Computed values

Compound  Symmetry  measured  Method  Result
ThAl<sub>4</sub>C<sub>4</sub>  I4/m, tetragonal  -  HSE  calculated direct gap E<sub>g</sub>^dir 0.83 eV; calculated band gap including spin-orbit coupling 0.35 eV
TlF<sub>2</sub>  P6<sub>3</sub>mc, hexagonal  -  r²SCAN  calculated direct gap E<sub>g</sub>^dir 2.80 eV; calculated band gap including spin-orbit coupling 1.64 eV
CuP<sub>2</sub> (copper diphosphide)  P2<sub>1</sub>/c, monoclinic  -  HSE  calculated direct gap E<sub>g</sub>^dir 1.55 eV
ScAlO<sub>3</sub> (scandium orthoaluminate)  R3c, rhombohedral  ScAlO3 (perovskite, Pnma): density 4.28 g/cm³  HSEsol  calculated direct gap E<sub>g</sub>^dir 6.85 eV; ρ<sub>calc</sub> 4.17 g/cm³; E<sub>hull</sub> (compound itself excluded from the hull) 53 meV/atom
Ga<sub>3</sub>SbAs<sub>2</sub>  Cmc2<sub>1</sub>, orthorhombic  -  HSE  calculated direct gap E<sub>g</sub>^dir 0.52 eV; calculated band gap including spin-orbit coupling 0.45 eV
Cs<sub>2</sub>LiAlAs<sub>2</sub>  Ibam, orthorhombic  -  HSE  calculated direct gap E<sub>g</sub>^dir 2.25 eV; calculated band gap including spin-orbit coupling 2.11 eV
wurtz-stannite Li<sub>2</sub>CdSnS<sub>4</sub>  -  optical gap 3.26 eV (diffuse-reflectance spectroscopy), band gap 3.26 eV (powder, diffuse reflectance)  HSE  calculated direct gap E<sub>g</sub>^dir 3.06 eV; calculated band gap including spin-orbit coupling 3.04 eV
BaSi (barium monosilicide)  P2<sub>1</sub>2<sub>1</sub>2<sub>1</sub>, orthorhombic  -  HSE  calculated direct gap E<sub>g</sub>^dir 0.43 eV; calculated band gap including spin-orbit coupling 0.35 eV